DFT results

BEEF-vdW run on α-Mg3Bi2 finished: C33 = 64.2 GPa, C44 = 11.5 GPa, C66 = 15.8 GPa
rVV10 run on scheelite-type BaWO4 finished: C33 = 87.3 GPa, C44 = 28.8 GPa, C66 = 38.0 GPa
rev-vdW-DF2 run on beta-Ga2O3 (C2/m) finished: C33 = 313 GPa, C44 = 48.9 GPa, C66 = 89.8 GPa
r2SCANh run on rutile-type CoF2 finished: C33 = 214 GPa, C44 = 40.0 GPa, C66 = 93.9 GPa
BEEF-vdW run on MAX-phase Ti2GaN finished: C33 = 276 GPa, C44 = 120 GPa, C66 = 110 GPa
BLYP run on K2Cd(CN)4 (Fd-3m) finished: C33 = 19.2 GPa, C44 = 3.3 GPa, C66 = 3.3 GPa
r2SCAN+rVV10 run on cubic KNbO3 finished: C33 = 436 GPa, C44 = 102 GPa, C66 = 102 GPa; vs expt.: C44 = 90 GPa (cubic, high-temperature cubic phase)
PBE0 run on chalcopyrite CdGeAs2 (I-42d) finished: C33 = 85.4 GPa, C44 = 44.5 GPa, C66 = 41.8 GPa; vs expt.: C33 = 83.4 GPa (chalcopyrite, single crystal, 290 K, ultrasonic wave velocity), C44 = 43.2 GPa (single crystal), C66 = 40.8 GPa (tetragonal, single crystal, 298 K)
optB88-vdW run on antifluorite Be2C finished: C33 = 580 GPa, C44 = 204 GPa, C66 = 204 GPa
DFT-PBEsol run on barium manganese phosphide BaMn2P2 (I4/mmm) finished: C33 = 122 GPa, C44 = 57.5 GPa, C66 = 86.3 GPa
vdW-DF3-opt2 run on paraelectric SbSI (Pnma) finished: C33 = 33.6 GPa, C44 = 23.7 GPa, C66 = 10.0 GPa
r2SCAN+D3 run on wurtzite GaN finished: C33 = 406 GPa, C44 = 98.2 GPa, C66 = 116 GPa; vs expt.: C33 = 398 GPa (single crystal, 300 K), C44 = 105 GPa (single crystal, 300 K), C66 = 123 GPa (wurtzite, single crystal, bulk)